First-principles data

BaSrTa$_{2}$O$_{4}$N$_{2}$ [Pmma, #51] by r2SCAN+rVV10 => calculated E$_{g}$ 1.0 eV [expt.: BaSrTa2O4N2 (alloy, Pm-3m): band gap = 1.95 eV (diffuse reflectance)]
Bi$_{2}$Se [P$\bar{3}$m1, #164] by r2SCAN+rVV10 => bulk modulus B 36 GPa
MgSiTe3 [P-1], (001) surface by r2SCAN+rVV10 => specific surface energy 0.2 J m-2
KCaBiF$_{6}$ (0 1 0) surface [Cmcm, #63] by DFT (r2SCAN) => specific surface energy 0.3 J m-2
Zn3In2F8 [C2/m] by r2SCAN+rVV10 => magnetic moment 0.0 μB per atom
NiGeAs [Pmn2$_{1}$, #31] by DFT (r2SCAN) => shear elastic modulus 74 GPa, E 185 GPa
InCl [Pa$\bar{3}$, #205] by r2SCAN+rVV10 => formation energy per atom -1.0 eV atom⁻¹ [expt.: InCl (II): formation enthalpy = -44.5 kcal/mol (298 K)]
BaZr12C9O6 [P4/mmm] by DFT (r2SCAN) => theoretical density 6.20 g/cc, signed distance to the hull of all other phases (positive above) 139 meV per atom, cohesion energy 7.35 eV atom⁻¹, DOS at E$_{F}$ 0.12 per eV per atom
Co3Ni2Ge3B [P63/mcm] by DFT (r2SCAN) => magnetic moment 0.0 μB per atom
Hg$_{2}$SiO$_{4}$ [Fddd, #70] by G0W0 with spin-orbit coupling => calculated E$_{g}$ 3.6 eV
Rh$_{4}$CuIn$_{5}$ (2 1 0) surface [P4/m, #83] by r2SCAN+rVV10 => specific surface energy 1.4 J m-2
Ba$_{4}$La$_{4}$Cu$_{4}$Ti$_{4}$O$_{23}$ [P4/mmm, #123] by DFT (r2SCAN) => V/N 13 Å³/atom
KBiTe$_{2}$ [C2/c, #15] by DFT (r2SCAN) => V/N 41 Å³/atom
orthorhombic BaF$_{2}$ [Pnma, #62] by EOM-CCSD => F-centre mean absorption energy ⟨E$_{abs}$⟩ (EOM-CCSD) 3.72 eV, EOM-CCSD energy of the lowest component of the F-centre absorption band 3.63 eV, F-band splitting from EOM-CCSD 0.26 eV
SrPdO$_{3}$ [Cmcm, #63] by DFT (r2SCAN) => V/N 12 Å³/atom
Zn$_{5}$In$_{2}$Sn$_{5}$N$_{12}$ [Pc, #7] by hybrid DFT (HSE06) => calculated minimum direct energy gap 1.23 eV, calculated E$_{gap}$ with SO coupling 1.23 eV
Na$_{3}$Li(C$_{2}$O$_{4}$)$_{2}$ [P1, #1] by r2SCAN+rVV10 => magnetic moment 0.0 μB per atom
CoMnV$_{5}$N$_{7}$ [P3m1, #156] by DFT (r2SCAN) => shear elastic modulus 208 GPa, E 510 GPa
GaAlGe$_{5}$O$_{13}$ [P$\bar{1}$, #2] by G0W0@r2SCAN => calculated E$_{g}$,dir − E$_{g}$ (G0W0, no excitonic effects) 0.03 eV
BaHgSe$_{2}$ (1 0 0) surface [Pca2$_{1}$, #29] by r2SCAN+rVV10 => specific surface energy 0.5 J m-2
NiMn$_{3}$Mo$_{2}$N$_{6}$ [R$\bar{3}$m, #166], neutral nitrogen vacancy by DFT (r2SCAN) => M$_{tot}$(with vacancy) − M$_{tot}$(pristine) 0.03 Bohr magnetons
LaPt [Cmcm, #63] by DFT (r2SCAN) => theoretical density 10.96 g/cc, signed distance to the hull of all other phases (positive above) -78 meV per atom, cohesion energy 6.08 eV atom⁻¹, DOS at E$_{F}$ 0.74 per eV per atom
K$_{2}$LiVO$_{4}$ [Cmc2$_{1}$, #36] by DFT (r2SCAN) => V/N 15 Å³/atom [expt.: K2LiVO4 (C2/m): volume = 15.24 Å³/atom (diffraction)]
Ni$_{15}$MnO$_{16}$ [Immm, #71], neutral nickel vacancy by r2SCAN+U => M$_{tot}$(with vacancy) − M$_{tot}$(pristine) 0.00 Bohr magnetons